Crystal, Symmetry, System, Functional, Remark, Theoretical electronic band gap [eV], observed
K2 Na1 Nb1 O4, I-4, "(100) facet, 11.4 Å slab", HSE12s, -, 4.85, -
Ge1 O8 Sn2 Zn2, C2/m, "(100) facet, 5.2 Å slab", HSE06@PBE, -, 3.86, -
SnSe5, C2/m, "sheet, 2 layers", HSE12s, -, 1.00, -
titanium trialuminide, -, "(111) thin film, approximately 11 Å thick, with Pt on the outermost Al sites", HSE06, -, 0.00, -
Ag2 Cl6 Hf1, P-31m, "atomically thin sheet, 4-layer", optB88-vdW, -, 2.58, -
Cl6 La1 Na3, R-3, "(11-20) facet, 10.5 Å slab", HSE06, -, 5.72, -
SnGeBi4Se8, Cm, "sheet, 2 layers", HSEsol, -, 0.00, -
sodium chromate, I-42m, "(100) facet, 5.5 Å slab", HSE12s, -, 4.96, -
Nb2 W5, R-3m, "(0001) facet, 19.3 Å slab", HSE06, -, 0.00, -
MgV4AlC2, P-6m2, "(11-20) surface, 7.3 Å film", r2SCAN, -, 0.00, -
chalcopyrite CuBSe2, I-42d, "(110) facet, 7.4 Å slab", HSE06, -, 2.23, -
copper(II) tantalate, P-1, "(100) facet, 14.6 Å slab", PBEsol, not the ground state, 0.16, bulk CuTa2O6 (phase not stated): band gap = 2.4 eV
Pb3 Se2 Sn1 Te2, Fmm2, -, HSE06, -, 0.43, -
Co1 Yb3, Pnma, "(100) facet, 10.7 Å slab", r2SCAN+rVV10, -, 0.00, -
Hf1 Mg1 Sb1, P4/nmm, "(001) facet, 7.3 Å slab", LDA, -, 0.00, -
Ga1 N1 Ti3, P4/mbm, "(100) facet, 8.5 Å slab", HSE06, -, 0.00, -
Fe2 Ge1, -, "(10-10) thin film, approximately 11 Å thick, with Pt on the outermost Fe sites", HSE12s, -, 0.00, -
Ag4 Sc1, I4/m, "(110) facet, 4.6 Å slab", HSE06, -, 0.00, -
Mg1 Pt2 Ti2, P4/mbm, "(100) facet, 3.8 Å slab", PBEsol+DMFT, -, 0.00, -
Pt1 V8, -, "(101) thin film, ~11 Å slab cut parallel to {310} of the cubic parent structure, with Ta occupying the outermost V sites", HSE06, -, 0.00, -
Fe1 Pb2 Rh4 Zn1, P4/mmm, -, BEEF-vdW, -, 0.00, -
Hf5 Mg1 N6, C2/m, "(010) facet, 14.2 Å slab", PBEsol, -, 0.00, -
Mo1 O6 Ta1 V1, P-42_1m, "(100) facet, 9.5 Å slab", PBEsol+DMFT, -, 0.00, -
alpha-Sr2VO4, -, "(100) facet, 5.7 Å slab", PBEsol, -, 0.00, "Sr2VO4 (I4/mmm): band gap = 0.2 eV (film, optical conductivity)"